Calculated properties

crystal	space group	system	functional	calculated VBM–CBM gap [eV]	measured
V2AlC MAX phase	-	at 3 GPa	LDA	0.00	V2AlC (MAX phase, P63/mmc) at ambient pressure: band gap 0 eV (a metal, no gap)
β-cristobalite SiO2	I-42d	-	rev-vdW-DF2	5.74	SiO2 (quartz, P3121): band gap 9.0 eV (approximate)
K3Li5S4	P-43m	-	LDA	2.80	-
3R-AgInO2	-	-	SCAN	0.65	band gap 1.92 eV (α, delafossite)
Cs2PtI6	Fm-3m	-	optB88-vdW	0.32	band gap 1.3 eV (powder, experimental gap)
Li2PtAl	F-43m	-	LDA (VWN)	0.00	-
LiAg7	Fm-3m	-	GGA-PBE	0.00	-
hcp Cd	-	at 4 GPa	WC	0.00	Cd (P63/mmc) at ambient pressure: band gap 0 eV (a metal, no gap)
hexagonal La2O2S	-	at 2 GPa	GGA-PBE	3.14	-
AlBP2	P-4m2	-	GGA-PBE	0.63	-
CsCl-type LiHg	-	-	LDA	0.00	-
zincblende BP	-	-	GGA-PBE	1.23	band gap 2.0 eV (300 K)